First-principles data

| compound | symmetry | case | functional | remark | result | experiment |
|---|---|---|---|---|---|---|
| H2HgGeO4 | Pmc21 | on the lattice of H2HgSiO4 | r2SCAN meta-GGA | doubtful: a control may not isolate what it is meant to, or may not be quite as described | electron band mass 0.28 m_0 | - |
| w-BN | P63mc | -2.4% uniaxial strain along [1-100] | DFT-LDA | - | electron band mass 0.41 m_0 | - |
| ordered Cd0.5Hg0.5Te | R3m | - | DFT (PBEsol) | - | volume 34.4 Å³/atom | - |
| 4H-SiC | P63mc | started as P63mc (form 2) | DFT-LDA | - | calculated E_g 2.19 eV | band gap = 3.26 eV (4H, indirect) |
| Ge1 Hg1 Te2 | - | 2D sheet, +2.4% biaxial strain in its plane | DFT (PBEsol) | doubtful | EA 4.97 eV | - |
| CdMg2ZnO4 | Amm2 | - | AM05 | - | calculated E_g 1.57 eV | - |
| Br1 Cd1 I1 | P3m1 | - | rev-vdW-DF2 | - | elastic stiffness coefficient c33 21.43 GPa; elastic stiffness coefficient c44 5.42 GPa | - |
| AlB2-type YB2 | - | - | PET-MAD-S 1.6 (machine-learned potential) | without LO-TO splitting | ω_max(Γ) 583 cm⁻¹ | - |
| Ba2 Cl1 P1 | R-3m | -1.5% biaxial strain in the (10-10) plane | DFT (PBEsol) | - | a-axis length 4.608 angstrom; cell length c 22.00 angstrom; ρ 4.256 g cm⁻³; average nearest-neighbor distance 3.166 angstrom; shortest center-to-vertex distance in the Cl coordination polyhedron 3.304 angstrom; longest center-to-vertex distance in the Cl coordination polyhedron 3.330 angstrom | unstrained Ba2 Cl1 P1 (R-3m): a = 4.631, c = 22.71 Å (diffraction); unstrained Ba2 Cl1 P1 (anti-α-NaFeO2 type, R-3m): density = 4.01 g/cm³ |
| Co2CrFe3O8 | R-3m | -1.5% biaxial strain in the (0001) plane | DFT (PBE) | - | a-axis length 5.761 angstrom; cell length c 14.88 angstrom; ρ 5.422 g cm⁻³; average nearest-neighbor distance 1.921 angstrom; shortest center-to-vertex distance in the Fe coordination polyhedron 2.015 angstrom; longest center-to-vertex distance in the Fe coordination polyhedron 2.046 angstrom | - |
| Mo3 Te8 Ti1 | P-6m2 | - | optB88-vdW | - | volume 27.9 Å³/atom | - |
| In2CO | Fd-3m | - | DFT (PBE) | - | volume 13.9 Å³/atom | - |
| Ba1 O9 Sr2 Zr3 | P-3m1 | - | HSE06 hybrid DFT | - | calculated direct gap E_g,dir 5.078 eV | - |
| Bi1 Ga1 O3 | R-3c | - | r2SCAN meta-GGA | doubtful: it includes the strain energy of another functional's geometry | E_form -1.64 eV per atom | - |
| C1 N4 Si2 | Aea2 | - | GFN1-xTB (tight binding) | - | electron band mass 1.60 m_0 | - |
| BiTaTe4 | Pmn21 | +1.6% biaxial strain in the (001) plane | CHGNet 0.3.0+D3(BJ) (machine-learned potential) | - | energy difference ΔE with respect to the unstrained lattice 0.981 meV per atom; average in-plane normal stress (+ tensile, − compressive) 0.291 GPa | - |
| fcc Re | - | - | rSCAN | - | volume 14.7 Å³/atom | Re (P63/mmc): volume = 14.71 Å³/atom (diffraction) |
| C1 Ga1 W3 | Pm-3m | - | SevenNet-l3i5 (machine-learned potential) | - | lowest zone-centre optic mode frequency (negative when imaginary) -55.94 cm⁻¹ | - |
| ordered Mg2Ge0.5Si0.5O4 | P3m1 | -1.5% biaxial strain in the (0001) plane | rigid-ion Morse (force field) | - | volume 10.8 Å³/atom | - |
| GaAl2P3 | Imm2 | - | PET-OMat-S (machine-learned potential) | - | volume 20.9 Å³/atom | - |
| As1 Cl1 Ta1 | - | 2D sheet, +3.2% uniaxial strain along a shortest lattice vector | DFT (PBEsol) | doubtful: the cells may differ in a second way, such as a distortion that only some of them made, so their differences needn't come from the stated change; without LO-TO splitting | ω_max(Γ) 312 cm⁻¹ | - |
| SiO2 | P6222 | - | AM05 | doubtful: it includes the strain energy of another functional's geometry | relative energy vs. the P43212 polymorph -0.36 meV per atom | - |
| Mg6 O7 Zn1 | R-3m | -0.75% biaxial strain in the (10-10) plane | DFT (PBEsol) | - | electron band mass 0.43 m_0 | - |
| Ga2 Hf1 Pt2 Sr1 | Imm2 | at 0.5 GPa | WC | - | electronic DOS in a window of about ±0.2 eV centered on the Fermi energy 0.585 states/eV per atom | - |